Simulation summary

When HfTaC₂ (P4/mmm, no. 123) is calculated with PET-OMat-S (machine-learned potential), the V/N is 12 Å^3/atom. We ran r²SCAN on zincblende GaP (F-43m, no. 216) and found that its V/N is 21 Å^3/atom. In experiments on GaP (F-43m), the volume is 20.24 Å³/atom (diffraction). When fluorite MgF2 (Fm-3m) is calculated with GGA-PBE, the V/N is 10 Å^3/atom. Experimentally, MgF2 (P42/mnm) has a volume of 10.87 Å³/atom (diffraction). When GeSi₅ (P3m1, no. 156) is calculated with PET-OMAD-S (machine-learned potential), the V/N is 20 Å^3/atom. When BaSnHf2O6 (Amm2) is calculated with MACE-MPA-0 (machine-learned potential), the V/N is 15 Å^3/atom. When TiSiO₄ (Cmmm, no. 65) is calculated with MACE-MPA-0 (machine-learned potential), the V/N is 9 Å^3/atom. When VNbO5 (Pm) is calculated with GGA-PBEsol, the V/N is 12 Å^3/atom. When TiS (P6₃/mmc, no. 194) is calculated with PET-OMAD-S (machine-learned potential), the V/N is 14 Å^3/atom. When it is measured, the volume is 15.18 Å³/atom (diffraction).